DFT results

## ordered W0.6Mo0.4 (space group #12), (100) face, 12.8 Å film
PBE results
calculated bandgap energy: 0.00 eV

## ordered AlAs0.75Sb0.25 (space group #8), (010) face, 6.2 Å film
HSE06@PBE results
remark: doubtful: the step to a band edge, which was taken from another method's bands, may not hold here
calculated bandgap energy: 0.80 eV

## MoSSe (space group #156), 2D sheet, 2 layers
SCAN results
calculated bandgap energy: 1.36 eV
observed: MoSSe (P3m1): band gap = 1.96 eV (film, 1 layer, 13 K, scanning tunnelling spectroscopy)

## 2H-WSSe (space group P63mc), sheet, 2 layers
PBE results
calculated bandgap energy: 0.99 eV
observed: WSSe (P3m1): optical gap = 1.9 eV (film, 1 layer, 0 K, photoluminescence)

## cubic strontium fluoride (space group #225)
HSE06@PBE results
calculated bandgap energy: 8.84 eV

## ordered Ge0.5Si0.5O2 (space group #7)
PBE+D3 results
calculated bandgap energy: 4.55 eV

## B2 MgLa, (110) face, 8.4 Å film
PBE results
calculated bandgap energy: 0.00 eV
observed: bulk MgLa (Pm-3m): band gap = 0 eV (a metal, no gap)

## AlSb (space group F-43m)
PBE0 results
calculated bandgap energy: 2.38 eV
observed: band gap = 1.62 eV (zincblende)